DFT results

crystal  space group  system  theory  remark  computed energy band gap [eV]  expt.
Sn₂SSe  Amm2, no. 38  two-dimensional (2D) nanosheet, 1 layer  HSE06@PBE  doubtful  1.53  -
rock-salt lead selenide(001) surface  Fm-3m, no. 225  15.2 Å film  PBEsol  -  0.58  bulk PbSe (Fm-3m): band gap = 0.27 eV (approximate)
In₄N₃Br₂Cl  Cm, no. 8  -  PBEsol  doubtful: the gap is so narrow that the bands may be crossed or inverted  0.09  -
CsLuS₂(11-20) surface  R-3m, no. 166  4.0 Å film  HSE06@PBE  -  3.92  -
Ga3AlN4  P3m1  (11-20) surface, 4.7 Å film  HSE06@PBE  -  2.67  Ga3AlN4 (alloy, P63mc): band gap = 3.95 eV (film, 106 nm, 300 K, spectroscopic ellipsometry)
InGaPAs  R3m  (11-20) surface, 6.1 Å film  HSE06  -  0.93  -
Pb₂Si₃Ge₅  I-4m2, no. 119  -  PBE  -  0.00  -
In₂Ga₃AlSbAs₅  Cm, no. 8  -  vdW-DF  -  0.00  -
SrPbZrTiO₆  Pmm2, no. 25  -  PBE0  -  4.46  -
Na₂TiWO₆  R3, no. 146  -  HSEsol  -  3.44  -
Cs₂PbSnBr₆  Fm-3m, no. 225  -  PBE0@PBE  -  2.16  -
rhombohedral bismuth selenide  -  two-dimensional (2D) nanosheet, 2 layers  HSE06@PBE  -  0.85  Bi2Se3 (tetradymite-type layered, R-3m): optical gap = 0.58 eV (few layers, film, 4 layers, optical absorption)